Calculated properties

We ran revPBE on BN in F-43m and found that its volume is 6.0 Å³/atom. Experiment gives BN (F-43m) a volume of 5.91 Å³/atom (diffraction).
When the (11-20) surface of L11 NiCu in R-3m (6.2 Å film) is calculated with GGA-PBE (remark: doubtful: it includes the strain energy of another functional's geometry), the specific surface energy is 2.00 J/m2.
When BiSbSTe2 in R3m is calculated with LDA+SOC (remark: doubtful: the gap is so narrow that the bands may be inverted), the hole conductivity effective mass (directional harmonic mean) is 0.121 m0.
When the (010) surface of TiPdSi2 in P21/m (5.3 Å film) is calculated with BLYP, the vacuum work function is 3.99 eV.
When a substitutional Br impurity at the S site (Br_{S}) in Sb2SSeTe in P-1 (site fraction 1/6) is calculated with PET-OMat-S+D3(BJ) (machine-learned potential), the substitution energy E_sub is -0.31 eV.
When CdIrO3 in Cmcm is calculated with DFT-LDA, the net magnetic moment μ is 0.00 μ_B/atom.
We ran PBE+D3(BJ) on a neutral S-site vacancy (V_{S}) (site 4 of 7) in Nb2W2S7Se in P3m1 (36 atoms per supercell, pure elements as reference) and found that its E_form is 3.76 eV.
When O substituting for F in BaCaF2Cl2 in P4mm (1 in 8) is calculated with SevenNet-0 (machine-learned potential), the substitution energy E_sub is 3.56 eV.
We ran PBE+D3(BJ) on a substitutional Hg impurity at the Ga site (Hg_{Ga}) in In2GaAlO6 in R3 (site fraction 1/4) and found that its net spin magnetization integrated over the cell is 1 Bohr magnetons and its maximum site-projected spin moment is 0.120 Bohr magnetons.
We ran GGA-PBEsol on AuBiTe4 in P2/m and found that its unit-cell edge length a is 5.859 Å, its lattice parameter b is 4.187 Å and its c lattice constant is 7.375 Å.
We ran DFT-LDA on a 2D sheet of PbZrBr6 in P312 (1 layer thick) and found that its ionization potential (IP) is 7.16 eV.
When NbWCr2N2 in P4/nmm is calculated with GGA-PBE, the unit-cell edge length a is 2.998 Å, the c lattice constant is 14.68 Å, the density is 10.29 g cm⁻³, the average nearest-neighbor distance ⟨dNN⟩ is 2.065 Å and the shortest interatomic distance is 1.979 Å.
When the LaSO (110) surface in Cmce (d_slab = 5.4 Å) is calculated with r2SCAN+D3(BJ), the specific surface energy is 1.13 J/m2.
We ran r²SCAN on SrLa2O4 in Cmcm and found that its volume is 17.4 Å³/atom.
When KTaO3 in C2/m is calculated with GGA-PBEsol, the ΔHf is -2.71 eV per atom. As measured, KTaO3 (perovskite, Pm-3m) has a formation enthalpy of -1408 kJ/mol (powder, calorimetry).
When the ordered Hf0.5Ti0.5O2 (001) surface in P2/c (d_slab = 7.7 Å) is calculated with SevenNet-0 (machine-learned potential), the specific surface energy is 1.06 J/m2.